Calculated properties

1. PbWO4 in Pnna, No. 52: LDA calculated Eg 2.0 eV; vs measured: PbWO4 (I41/a): optical gap 4.3 eV (exciton peak from polarized reflectivity)
2. zinc-blende Si0.5Ge0.5: TASK calculated Eg 1.1 eV; vs measured: Si0.5Ge0.5 (alloy, amorphous): optical gap 1.45 eV (film, hydrogenated a-Si,Ge:H, about 50 at.% Ge, glow discharge, Tauc plot)
3. PbF2 (lead difluoride) in Fm-3m, No. 225: GW (G0W0@PBE) calculated Eg 6.2 eV; vs measured: band gap 5.0 eV (cubic)
4. NbW2MoSi8 in Cmmm, +1.5% biaxial strain in the (100) plane: r2SCAN calculated Eg 0.0 eV
5. ordered W0.25Mo0.75Se2 in P-6m2, No. 187, [0001]–[11-20] shear strain: +3%: LDA calculated Eg 0.7 eV
6. ordered Hg0.5Zn0.5S in R3m, No. 160, +2% biaxial strain parallel to (0001): GLLB-SC calculated Eg 1.1 eV
7. CuCrS2 (copper chromium disulfide) in R3m, No. 160, +2% biaxial strain parallel to (0001): LAK calculated Eg 0.6 eV; vs measured: CuCrS2 (R3m): band gap 0.83 eV (nanostructure, UV-vis-NIR absorption)
8. Sb2CS in R3m: HSE06+D3(BJ) calculated Eg 0.0 eV
9. ordered Ge0.5Si2.5C in Pmm2, No. 25, +0.5% biaxial strain parallel to (001): GFN1-xTB (tight binding) calculated Eg 0.4 eV
10. SnOS in P213, +3% uniaxial strain along [110]: r2SCAN calculated Eg 0.4 eV
11. InSc2YN4 in R3m, No. 160, -3.6% biaxial strain parallel to (0001): PBEsol calculated Eg 0.3 eV
12. Ca2BiTaO6 in I4/m, at 8 GPa: r2SCAN calculated Eg 2.6 eV